Calculated properties

Mg₂Sc₂Au₂AgZn in P4̄m2, neutral magnesium vacancy defect, supercell of 32 atoms by DFT-r2SCAN → mean radial shift ⟨Δr⟩ of the defect's first neighbours (negative if inward) -0.353 Å, max. displacement of host atoms 1.305 Å
AuOCl in R-3, neutral O vacancy, 36-atom cell, from the pure elements by r2SCAN+rVV10 (remark: doubtful: it includes the strain energy of another functional's geometry) → formation enthalpy 1.9 eV
Rb₂LiCrBr₆ in P3̄m1, (101̄0)-oriented surface, thickness t = 6.3 Å by r2SCAN+rVV10 → IP 6.0 eV
ScIn3GaN5 in R3m, (11-20) surface, 3.4 Å film by HISS → IP 5.7 eV
ZrNbFe₂AsP in Pmn2₁ by DFT-r2SCAN → calculated density 8.059 g cm⁻³, average distance from each atom to its closest neighbor 2.401 Å, unit-cell parameter a 3.729 Å, lattice constant b 6.313 Å, length of lattice vector c 7.032 Å, mean P–neighbor distance (9 nearest neighbors) 2.497 Å
Ca₂Au₄Ga₃Sn in C222, gold-site zinc (site 3 of 3), 1 of 12 replaced by BEEF-vdW (remark: doubtful: it includes the strain energy of another functional's geometry) → substitution energy 0.5 eV
BaNiF6 in R-3m by DFT-r2SCAN → formation enthalpy -2.8 eV per atom
copper metavanadate in P1̄ by PBEsol+SOC → highest spin moment of any atom 0.543 μ_B, largest single-atom μ_orb (magnitude) 0.040 μ_B; vs expt.: ordered moment = 0.72 μB (triclinic, for Cu, 0 K, powder neutron diffraction with NMR extrapolation)
Nb₁₀Si₆C in P3̄1m, neutral silicon antisite on the niobium site (site 1 of 3), relative to the pure elements, supercell of 34 atoms by DFT-PBEsol → formation enthalpy 1.4 eV
Ag₄Al in I4/m by DFT-r2SCAN → unit-cell parameter a 6.412 Å, length of lattice vector c 4.084 Å, calculated density 9.067 g cm⁻³, average distance from each atom to its closest neighbor 2.833 Å, shortest interatomic distance 2.830 Å
Y₃Pd₂Si₃ in P2₁/m, yttrium-site hafnium (15-fold site), 1 of 12 replaced by BEEF-vdW → D(E) averaged from about 0.4 eV below to about 0.4 eV above EF 0.499 states/eV per atom
InGaSb2 in C222, Hg substituting for In, 1 in 8 by LAK (remark: doubtful: it includes the strain energy of another functional's geometry) → substitution energy 0.6 eV